Calculated properties

When BaFeO3 in P63mc is calculated with r²SCAN+U, the net spin moment is 0.00 μB/atom. Measurements on BaFeO3 (cubic perovskite, Pm-3m) find a saturation moment per atom of 0.7 μB (powder, in a saturating field, magnetisation). When inverse Heusler Fe$_2$CoGe is calculated with r2SCAN, the calculated density is 8.76 g cm⁻³, the cohesive energy E$_c$ is 4.58 eV per atom and the N(E$_F$) is 0.674 per eV per atom. We ran r²SCAN+rVV10 on monoclinic In(OH)$_3$·H$_2$O in Pc and found that its ΔH$_f$ is -1.28 eV per atom. We ran r2SCAN on BiF3 in I-4 and found that its net spin moment is 0.00 μB/atom. We ran r2SCAN on tetragonal Zr$_4$MnN$_2$ in I4/mmm and found that its calculated density is 6.71 g cm⁻³, its cohesive energy E$_c$ is 6.20 eV per atom and its N(E$_F$) is 0.599 per eV per atom. When hexagonal antimony pentachloride (SbCl$_5$) in P6$_3$/mmc is calculated with rev-vdW-DF2, the calculated density is 2.65 g cm⁻³ and the ΔE vs. competing phases is 29 meV atom⁻¹. When HfIr3B in Pm-3m is calculated with PBE, the ΔH$_f$ is -0.58 eV per atom. When tetragonal K$_2$VBr$_2$Cl$_4$ in I4/m is calculated with r²SCAN+U, the atomic volume is 27.8 Å3/atom. When trigonal beryllium telluride (BeTe) in P$\bar{3}$m1 is calculated with r2SCAN, the atomic volume is 24.7 Å3/atom. We ran r²SCAN+D4 on trigonal (CNCl)(CCl$_4$) in P3m1 and found that its calculated density is 1.63 g cm⁻³ and its ΔE vs. competing phases is 200 meV atom⁻¹. We ran HSE06+D3 on rhombohedral NaSbTe$_2$ in R$\bar{3}$m and found that its net spin moment is 0.00 μB/atom. We ran r2SCAN on vacancy-ordered double perovskite rubidium hexachloropalladate in Fm$\bar{3}$m and found that its clamped-ion permittivity ε$_∞$ computed with the r2SCAN functional is 3.67.